TiS3 (space group P21/m, #11); PBE+D3(BJ); computed electronic band gap 0.24 eV; vs observed: band gap 1.3 eV
Ag, (111) slab, about 9 Å thick, with Pd for the outermost Ag; DFT-LDA; computed electronic band gap 0.00 eV
ZrGeTe4 (space group Cmc21, #36); DFT (PBE); computed electronic band gap 0.39 eV; vs observed: optical gap 0.5 eV (roughly, an indirect gap, at room temperature, from a Tauc plot, on bulk flakes)
InBr3, atomically thin sheet; DFT (PBEsol); computed electronic band gap 3.04 eV
Sb2S3 (space group R-3m, #166); r2SCAN+D3(BJ); computed electronic band gap 0.54 eV; vs observed: Sb2S3 (antimonite, Pnma): band gap 1.7 eV
In2PAs (space group P-4m2, #115); DFT (r2SCAN); computed electronic band gap 0.52 eV
hexagonal diamond Sn (space group P63/mmc, #194), (10-10) slab, 8.0 Å film, hydrogen-capped; PBE+D3(BJ); computed electronic band gap 0.62 eV; vs observed: bulk Sn (α (gray tin), Fd-3m): band gap 0.0 eV (zero-gap)
rhombohedral MoS2; GW (G₀W₀@PBE); computed electronic band gap 1.20 eV
B2 AlRu (space group Pm-3m, #221), (110) slab, 10.6 Å film; DFT (r2SCAN); computed electronic band gap 0.00 eV; vs observed: bulk AlRu (Pm-3m): band gap 0 eV (metallic, no gap)
In3AlGa2P3As3 (space group P31m); PBE+D3(BJ); computed electronic band gap 0.19 eV
NbTaN2 (space group Amm2, #38), (100) slab, 4.4 Å film; PW91; computed electronic band gap 0.00 eV
YAlO3 (space group R-3c); DFT (r2SCAN); computed electronic band gap 5.70 eV